C11H12FIN4O3 (P1): theory against experiment

Volume
- calculated, r2SCAN+D3(BJ): 9.891 Å³/atom
- calculated, rVV10: 9.854 Å³/atom
- calculated, r2SCAN+rVV10: 9.72 Å³/atom
- calculated, HSE06+D3: 10.13 Å³/atom
- experiment: 10.30 Å³/atom (293 K, diffraction)